Crystal	Space group	System	measured	Functional	Remark	Result
cubic perovskite IrBaO₃	-	-	IrBaO3 (9-layer polytype, C2/m): saturation moment per atom 0.006 μB (5 K, magnetisation)	MS2	-	net magnetic moment μ 0.00 μB per atom
wurtzite CdSe	P63mc	-	volume 28.05 Å³/atom (diffraction)	r2SCAN	-	average volume per atom 28.8 Å3/atom
alpha-P₄S₃	-	-	formation enthalpy -155 kJ/mol, or -0.229 eV/atom (298 K, relative to red phosphorus)	r²SCAN+D3	-	formation enthalpy -0.15 eV/atom
BaIn2O4	P21/c	-	volume 14.68 Å³/atom (diffraction)	B3LYP	-	average volume per atom 15.3 Å3/atom
BaDy2CuO5	Pnma	on the r2SCAN+D4 structure	-	PBEsol+U	on the structure from r²SCAN+D4	ε∞ 5.22
orthorhombic FeHoO₃	Pnma, No. 62	-	-	revPBE	-	ε∞ 10.4
cubic Cu₃N	-	-	a = 3.817 Å (anti-ReO3)	vdW-DF-cx	-	unit-cell edge length a 3.785 Å
half-Heusler BiPtLu	-	-	-	SCAN	-	formation enthalpy -1.20 eV/atom
orthorhombic VAgRb₂S₄	Fddd, No. 70	-	a = 5.82, b = 13.359, c = 23.184 Å (diffraction, on the paper's own axes)	HSEsol	-	unit-cell edge length a 5.752 Å; cell length b 13.367 Å; unit-cell edge length c 23.030 Å
alpha-W₂ZrO₈	-	-	volume 17.44 Å³/atom (diffraction)	RPBE	-	average volume per atom 18.7 Å3/atom
orthorhombic ZnEuGeS₄	Fddd, No. 70	-	a = 12.234, b = 20.398, c = 20.682 Å (296 K, diffraction, on the paper's own axes)	revPBE+D3	-	unit-cell edge length a 12.046 Å; cell length b 20.022 Å; unit-cell edge length c 19.984 Å
cubic AlHfAu₂	Fm3̄m, No. 225	-	-	RPBE	-	average volume per atom 18.5 Å3/atom
rhombohedral RbClO₃	R3m, No. 160	-	formation enthalpy -392.5 kJ/mol (298 K)	vdW-DF3-opt2	-	formation enthalpy -0.88 eV/atom
trigonal Nb₂Mn₄O₉	P3̄c1, No. 165	-	-	HSEsol	in its own antiferromagnetic order	net magnetic moment μ 0.00 μB per atom
tetragonal AlRe₂	I4/mmm, No. 139	-	-	revTPSS	-	average volume per atom 14.1 Å3/atom
Cs2TeI6	Fm-3m	-	-	LDA	-	formation enthalpy -0.83 eV/atom
HfAg	P4/nmm	-	-	BEEF-vdW	-	unit-cell edge length a 3.447 Å; unit-cell edge length c 6.726 Å
cubic Laves phase Pt₂Ce	-	-	-	r2SCAN	-	net magnetic moment μ 0.34 μB per atom
BaHo2CuO5	Pnma	-	volume 13.67 Å³/atom (diffraction)	r²SCANh	-	average volume per atom 13.4 Å3/atom
cubic PbCsCl₃	Pm3̄m, No. 221	-	volume 35.22 Å³/atom (diffraction)	BEEF-vdW	-	average volume per atom 38.7 Å3/atom
Sn4As3	R-3m	-	Sn4As3 (R3m): highest zone-centre phonon 178 cm⁻¹ (single crystal, polarized Raman)	PET-OMAD, harmonic, on a structure that the potential relaxed and DFT didn't	without LO-TO splitting	ω_max(Γ) 163 1/cm
wurtzite ZnO	-	using the r²SCAN-relaxed structure	band gap 3.2 eV (300 K)	r²SCAN0	-	calculated smallest valence-to-conduction band separation at the same k-point 3.53 eV
K2B4O7	P-1	-	volume 11.92 Å³/atom (diffraction)	r2SCAN	-	average volume per atom 12.0 Å3/atom
D019 YAl3	P63/mmc	-	a = 6.299, c = 4.584 Å (hexagonal, low-temperature)	vdW-DF-cx	-	unit-cell edge length a 6.274 Å; unit-cell edge length c 4.560 Å
KAg2SbS3	P-1	on the r2SCAN structure	-	G₀W₀@PBE	-	calculated band gap 2.64 eV
monoclinic K₂Si₂O₅	Cc, No. 9	-	-	r²SCAN+D3	-	unit-cell edge length a 16.199 Å; cell length b 11.221 Å; unit-cell edge length c 9.873 Å; angle β between lattice vectors a and c 115.81 degrees
alpha-Al₂SrO₄	-	-	optical gap 6.5 eV (onset of fundamental absorption in VUV spectra)	r²SCANh	-	calculated smallest valence-to-conduction band separation at the same k-point 5.88 eV
orthorhombic CrC₆O₆	Pnma, No. 62	-	-	PBE0	-	calculated band gap 5.76 eV
ilmenite-type TiNiO₃	-	-	-	HSE06+D3	D3 may have made this false	highest vibrational frequency at Γ including longitudinal-transverse optical splitting 807 1/cm
monoclinic CuF₂	-	-	ordered moment 0.75 μB (monoclinic distorted rutile, for Cu, neutron powder diffraction)	MS2	-	spin magnetic moment μS on the copper atom 0.76 μ_B
ReSi	P213	-	a = 4.775 Å (FeSi type)	BLYP	-	unit-cell edge length a 4.878 Å
triclinic V₄O₇	P1̄, No. 2	-	Debye temperature 729 K	r²SCAN+rVV10	-	vL 8.39 km s⁻¹; vT 4.29 km s⁻¹; TD 662 K